Calculated properties

formula	symmetry	theory	remark	formation enthalpy [eV atom⁻¹]	experiment
K2IBr3	C2/m	DFT-PBEsol	-	-1.3	-
CaCu2Ag2	I4/mmm	DFT-HSE06	doubtful: it includes the strain energy of another functional's geometry	0.0	-
HfRh2Ga	I4/mmm	LAK	-	-1.0	-
Ca4RuIrRh2N4	Fmmm	RPA@r2SCAN	-	-0.5	-
SrScPt$_2$Zn	I$\bar{4}$m2, No. 119	SevenNet-0 (machine-learned potential)	-	-0.9	-
NaPt2Se3	R-3m	DFT (LDA)	-	-0.5	-
Cd$_2$Be$_4$S$_3$Se$_3$	P3m1, No. 156	PBEsol+D3(BJ)	doubtful: it includes the strain energy of another functional's geometry	-0.7	-
AgCuAl$_2$	I4/mmm, No. 139	DFT-HSE06	doubtful: it includes the strain energy of another functional's geometry	0.0	-
ZrTa$_2$C$_2$	Immm, No. 71	DFT-HSE06	-	-0.8	-
LaYSbO2	I4mm	DFT (LDA)	doubtful: it includes the strain energy of another functional's geometry	-3.0	-
Al$_3$Zr	P4/mmm, No. 123	rSCAN	-	-0.2	Al3Zr (I4/mmm): formation enthalpy = -196 kJ/mol (Knudsen effusion)
K3H2Cl	P-3m1	SevenNet-0 (machine-learned potential)	-	-0.8	-
Ga$_5$PAs$_2$Sb$_2$	R3m, No. 160	DFT-PBEsol	-	-0.2	-
Mn$_2$CdGe	I4mm, No. 107	DFT-PBEsol	-	0.1	-
RbPTe3	Immm	DFT-PBEsol	-	-0.2	-
Sr$_2$MgO$_2$ClBr	I4mm, No. 107	RPA@r2SCAN	-	-2.9	-
SrBi$_2$Ga$_2$O$_7$	R32, No. 155	DFT-r2SCAN	-	-1.9	-
Zn$_3$InGaSe$_6$	R3m, No. 160	optB88-vdW	doubtful: it includes the strain energy of another functional's geometry	-0.6	-
NaBeP	P4/nmm	PET-OMAD-S (machine-learned potential)	-	-0.5	-
YHf$_2$TaO$_8$	I$\bar{4}$m2, No. 119	DFT-PBEsol	-	-3.1	-
La$_2$Sc$_3$P$_4$As	Imm2, No. 44	DFT-PBEsol	-	-1.4	-
NiAu$_2$In	P4/mmm, No. 123	vdW-DF-C09	-	0.0	-
TiW$_2$	P$\bar{3}$m1, No. 164	r2SCAN+rVV10	-	-0.1	-
SrRuIrSe6	P312	BLYP	doubtful: it relaxed to a cell whose proportions differ from the given one's by over 8%	-0.5	-